DFT results

[PBE] ordered Ge0.5Si0.5O2(001) (P21, monoclinic), film 21.4 angstroms in thickness: ionization potential = 8.08 eV
[PET-OMat-S (machine-learned potential)] GeSb2Te4 (R3m, rhombohedral), freestanding sheet, 1 monolayer (remark: doubtful: it includes the strain energy of another functional's geometry): E_form = -0.10 eV per atom
[LDA] orthorhombic GeSe, freestanding sheet, 1 monolayer (remark: doubtful: it includes the strain energy of another functional's geometry): E_form = -0.12 eV per atom
[LDA] GaS (R3m): E_form = -0.73 eV per atom; vs expt.: GaS (P63/mmc): formation enthalpy = -46.4 kcal/mol (298 K, combustion calorimetry)
[HSE06@PBE] InAgTe2 chalcopyrite: calculated band-gap energy = 0.88 eV; vs expt.: band gap = 1.0 eV
[PBEsol] ordered AlP0.5Sb0.5(11-20) (P3m1, trigonal), film 4.1 angstroms in thickness: CBM depth below vacuum = 3.87 eV
[PET-OMat-S (machine-learned potential)] CuCoSi4(11-20) (R-3m, rhombohedral), film 3.9 angstroms in thickness: surface energy γ = 1.18 J m-2
[PBE] CuAgAl2S4 (I-4): crystallographic density D_x = 3.644 g cm⁻³, average nearest-neighbor distance = 2.319 angstrom, unit cell dimension a = 5.518 angstrom, unit-cell edge length c = 10.59 angstrom, mean separation ⟨d⟩ between copper and its 4 closest neighbors = 2.352 angstrom, mean separation ⟨d⟩ between silver and its 4 closest neighbors = 2.532 angstrom
[AM05] In3P2As (C222, orthorhombic): calculated E_gap (HOMO-LUMO) = 0.025 eV
[r2SCAN+D3(BJ)] As2Te3 (C2/m, monoclinic), freestanding sheet, 4 ML: calculated band-gap energy = 0.48 eV; vs expt.: bulk As2Te3 (alpha, monoclinic, C2/m): band gap = 0.46 eV
[Tersoff (force field)] beta-BeO(001), film 9.4 angstroms in thickness: surface energy γ = 1.57 J m-2
[PBEsol] CdO, (001) thin film, approximately 7 Å thick, with Mn on the outermost Cd sites: net magnetic moment μ = 1.67 μB/atom
[PBEsol] ordered Cd0.5Hg0.5S0.5Te0.5 (Pmm2, orthorhombic): unit cell dimension a = 4.383 angstrom, b = 4.385 angstrom, unit-cell edge length c = 6.153 angstrom
[SevenNet-l3i5 (machine-learned potential)] InAl5N6 (Cm), neutral N vacancy (site 5 of 6), 36-atom cell, from the pure elements: energy of formation = 4.03 eV
[revPBE+D3(BJ)] Sb2Te3 (Pnma, orthorhombic), freestanding sheet, 1 monolayer: ionization potential = 4.61 eV
[PBEsol] NbTi3Si3Ge (Pm): average DOS within approximately ±0.4 eV of the Fermi level = 0.586 states/eV per atom
[PBEsol] RhB (P63/mmc, hexagonal), neutral Rh vacancy defect (Vac_Rh), simulation box of 32 atoms: avg. 1NN radial relaxation around the defect (+ outward, − inward) = 0.020 angstrom, maximum host-atom displacement Δr_max = 0.067 angstrom
[PBE] SnCu2MgTe4 (I-4, tetragonal), neutral Cu vacancy defect (Vac_Cu) (site 2 of 2), 32 atoms per supercell, pure elements as reference: energy of formation = 0.51 eV
[PBEsol] CaMg2 (P63/mmc): unit cell dimension a = 6.229 angstrom, unit-cell edge length c = 9.863 angstrom, crystallographic density D_x = 1.778 g cm⁻³, average nearest-neighbor distance = 3.226 angstrom, mean separation ⟨d⟩ between calcium and its 16 closest neighbors = 3.653 angstrom; vs expt.: a = 6.271, c = 10.17 Å
[PBE+D4] ordered Hg0.5Zn0.5Se0.5Te0.5(11-20) (R3m, rhombohedral), film 8.8 angstroms in thickness: ionization potential = 5.13 eV
[PBE0@PBE] ordered Mg0.5Cd0.25Zn0.25O (P4mm, tetragonal): calculated band-gap energy = 2.76 eV
[PBE] orthorhombic SnTi3: unit cell dimension a = 5.770 angstrom, b = 10.49 angstrom, unit-cell edge length c = 4.746 angstrom, crystallographic density D_x = 6.062 g cm⁻³, average nearest-neighbor distance = 2.835 angstrom, minimum nearest-neighbour distance = 2.788 angstrom; vs expt.: a = 5.87, b = 10.37, c = 4.76 Å (93 K, powder X-ray diffraction, on the paper's own axes); SnTi3 (P63/mmc): density = 6 g/cm³
[PET-MAD-S 1.6 (machine-learned potential)] Ge2SnN4 (I-42d): E_form = 0.00 eV per atom
[PBE] Ca2NF (R-3m, rhombohedral), neutral Ca vacancy defect (Vac_Ca), simulation box of 28 atoms: avg. 1NN radial relaxation around the defect (+ outward, − inward) = 0.225 angstrom, maximum host-atom displacement Δr_max = 0.302 angstrom